Calculated properties

| Formula | Symmetry | Case | Method | Remark | Result | measured |
|---|---|---|---|---|---|---|
| AlGa3N4 | Pm | at 15 GPa | DFT-PBEsol | - | longest Al–X distance (X = first-shell neighbor) 1.860 Å; volume strain εV -6.529 % | - |
| Ti2CaBaO6 | Fm-3m | - | rSCAN | doubtful: it includes the strain energy of another functional's geometry | formation energy from the elements -3.41 eV per atom | - |
| CuPt-ordered GaInSb2 | R3m | -1% uniaxial strain along [11-20] | DFT-PBEsol | - | lattice parameter a 4.468 Å; cell parameter along the c axis 21.97 Å; crystal density 5.654 g cm⁻³; mean nearest-neighbour distance 2.689 Å; shortest In nearest-neighbour distance 2.772 Å; longest In–X distance (X = first-shell neighbor) 2.817 Å | - |
| 2H-WSe2 | P63/mmc | -2.4% uniaxial strain along [0001] | PBE+D3(BJ) | - | volume 19.5 A^3/atom | unstrained WSe2 (P63/mmc): volume 20.26 Å³/atom (diffraction) |